* Fe2Cu5Al (Pbam): PBE formation energy 0.04 eV/atom
* monoclinic CaLaCr2O6 (Pc): PBE+U formation energy -2.91 eV/atom
* LaNiO3 (Pm-3m): LAK (remark: doubtful: it includes the strain energy of another functional's geometry) formation energy -2.54 eV/atom
* orthorhombic InAlN2 (Pmn21): PBEsol calculated band gap 1.05 eV; vs experiment: Al0.5In0.5N (alloy, wurtzite, P63mc): optical gap = 2.56 eV (film, sputtered on sapphire, degenerate n-type 10^20-10^21 cm-3, Burstein-Moss shifted)
* rhombohedral Mg2SnGeO6 (R3), (11-20) biaxial strain, ε = -2%: PBE+D3(BJ) CBM effective mass 0.32 m_0
* Hf2ZrSSe5 (P3m1): HSE06@PBE calculated band gap 1.08 eV
* orthorhombic Si2GeO6 (C222), external pressure of 10 GPa: PBEsol (remark: doubtful) unit-cell edge length b 8.545 angstrom, lattice parameter c 5.655 angstrom, longest O–neighbour distance in the first coordination sphere 1.709 angstrom
* HfTiSe2Te2, sheet: r²SCAN (remark: doubtful: it includes the strain energy of another functional's geometry) formation energy -1.12 eV/atom
* cubic Ni (Fm-3m): RPBE elastic constant C12 141.2 GPa, elastic constant C44 122.3 GPa, max. atomic spin moment ms 0.716 Bohr magnetons, Poisson's ratio (Hill) 0.284, longitudinal wave speed cL in a polycrystal 5.878 km s⁻¹, polycrystalline transverse sound velocity 3.227 km s⁻¹; vs experiment: C12 = 147.3 GPa (single crystal, 293 K, adiabatic), C44 = 122 GPa (single crystal, 298 K, zero magnetic field), ordered moment = 0.6 μB (fcc, for Ni, 0 K, neutron diffraction), Poisson's ratio = 0.31 (polycrystal, 295 K), longitudinal speed of sound = 5850 m/s, transverse speed of sound = 3 km/s (polycrystal, 295 K)
* cubic CaZrO3: PBE (remark: doubtful) mh* (harmonic average over directions) 1.305 m_0
* hexagonal Sc2BN3 (P63mc): BLYP (remark: doubtful) mh* (harmonic average over directions) 4.756 m_0
* SnZnS2 (P4mm): rev-vdW-DF2 lowest zone-centre optic mode frequency (negative when imaginary) 63.02 cm⁻¹